[HSE06] BaPtS6 (space group P-1), neutral Pt-on-S antisite (next to 1 Pt and 1 S), 24-atom cell: calculated max. energy gap near E_F = 1.346 eV, calculated electronic gap between occupied and empty levels = 1.346 eV
[HSE06] Ruddlesden-Popper SnBa2O4 (space group #139), Be substituting for Sn, 1 out of 5: calculated max. energy gap near E_F = 3.140 eV, calculated electronic gap between occupied and empty levels = 1.055 eV, total spin moment m_s of the cell = 2 μ_B, maximum local spin moment = 0.480 μ_B
[HSE06] ordered PtS1.5Se0.5, Te substituting for S (site 1 of 3) in a sheet, 5.56% Te doping: calculated max. energy gap near E_F = 2.340 eV, calculated electronic gap between occupied and empty levels = 2.340 eV
[HSE06] KCuS (space group Pnma), I substituting for S, 1 in 8: calculated max. energy gap near E_F = 1.512 eV, calculated electronic gap between occupied and empty levels = 0.778 eV, total spin moment m_s of the cell = 1 μ_B, maximum local spin moment = 0.082 μ_B
[HSE06] Sn6SiO8 (space group #216), Ge substituting for Sn, 16.7% Ge doping: calculated max. energy gap near E_F = 2.382 eV, calculated electronic gap between occupied and empty levels = 2.382 eV
[r²SCAN] ZnCd5S3Se3 (space group #156): calculated max. energy gap near E_F = 1.165 eV, calculated electronic gap between occupied and empty levels = 1.165 eV
[r²SCAN] skutterudite IrAs3, Ru substituting for Ir, 1 out of 8: calculated max. energy gap near E_F = 0.378 eV, calculated electronic gap between occupied and empty levels = 0.000 eV
[HISS] MoCs3O3F3 (space group #146): calculated max. energy gap near E_F = 6.575 eV, calculated electronic gap between occupied and empty levels = 6.575 eV
[PBEsol0] LaSe2 (space group #12), S substituting for Se (next to 4 La and 1 Se), 1 out of 16: calculated max. energy gap near E_F = 2.621 eV, calculated electronic gap between occupied and empty levels = 2.621 eV [measured: LaSe2 (P21/c): band gap 1.06 eV (film, optical transmission)]
[HSE06] ZnCdMgO3 (space group #12), neutral Cd-on-Zn antisite defect, 36-atom host supercell: calculated max. energy gap near E_F = 2.119 eV, calculated electronic gap between occupied and empty levels = 2.119 eV
[r2SCAN+D3(BJ)-ATM] AlYO2S (space group #99): calculated max. energy gap near E_F = 4.075 eV, calculated electronic gap between occupied and empty levels = 4.075 eV
[HISS] Ca2MnSbO6 (space group P21/m), Zn substituting for Mn, 1 in 4 (remark: not the ground state; doubtful: the cell isn't fully relaxed): calculated max. energy gap near E_F = 1.260 eV, calculated electronic gap between occupied and empty levels = 0.000 eV, total spin moment m_s of the cell = 11 μ_B, maximum local spin moment = 3.621 μ_B
[r2SCAN+SOC] Zn2HgCdTe4 (space group #6), Bi substituting for Te (next to 2 Cd, 1 Hg and 1 Zn), 1 out of 16: calculated max. energy gap near E_F = 0.285 eV, calculated electronic gap between occupied and empty levels = 0.000 eV
[r2SCANh] Mo2Nb2O11 (space group #166), vanadium substituting for Mo, 1 out of 4: calculated max. energy gap near E_F = 2.620 eV, total spin moment m_s of the cell = 1 μ_B, maximum local spin moment = 0.169 μ_B
[HSE06] GaB5P6 (space group #8), neutral B-on-P antisite defect (site 3 of 6), 24-atom host supercell: calculated max. energy gap near E_F = 0.435 eV, calculated electronic gap between occupied and empty levels = 0.000 eV
[r²SCAN] chalcopyrite ZnSiAs2, W substituting for Zn, 1 out of 10: calculated max. energy gap near E_F = 0.732 eV, calculated electronic gap between occupied and empty levels = 0.732 eV [measured: undoped ZnSiAs2 (I-42d): band gap 1.74 eV]
[HSE06+D3(BJ)] ordered Hf0.25Zr0.75S2 (space group #10): calculated max. energy gap near E_F = 1.404 eV, calculated electronic gap between occupied and empty levels = 1.404 eV
[HSE06] Cd7MgSSe7 (space group #156), neutral Se vacancy defect (site 4 of 7), 48-atom host supercell: calculated max. energy gap near E_F = 1.786 eV, calculated electronic gap between occupied and empty levels = 1.786 eV
[r2SCAN+rVV10] MnAt2 (space group #12), neutral Mn self-interstitial, 36-atom host supercell (remark: doubtful: the moment doesn't fit the electron count, so bands are partly filled on this k-mesh): calculated max. energy gap near E_F = 1.109 eV, calculated electronic gap between occupied and empty levels = 0.000 eV
[B3LYP] CaOF (space group #12), Cl substituting for O, 1 out of 8: calculated max. energy gap near E_F = 3.372 eV, calculated electronic gap between occupied and empty levels = 3.372 eV, total spin moment m_s of the cell = 1 μ_B, maximum local spin moment = 0.661 μ_B
[HSE06] chalcopyrite GaCuTe2, In substituting for Cu, 1 out of 8: calculated max. energy gap near E_F = 0.796 eV, calculated electronic gap between occupied and empty levels = 0.000 eV [measured: undoped GaCuTe2 (chalcopyrite, I-42d): band gap 1.23 eV]
[RS-DDH] HfGeO4 (space group I41/a), Pd substituting for Hf, 1 in 8 (remark: doubtful): calculated max. energy gap near E_F = 3.052 eV
[r2SCAN0] MgC2 (space group #136): calculated max. energy gap near E_F = 4.764 eV, calculated electronic gap between occupied and empty levels = 4.764 eV
[HSE06] tetragonal InAgS2: calculated max. energy gap near E_F = 1.518 eV, calculated electronic gap between occupied and empty levels = 1.518 eV [measured: band gap 1.87 eV (300 K)]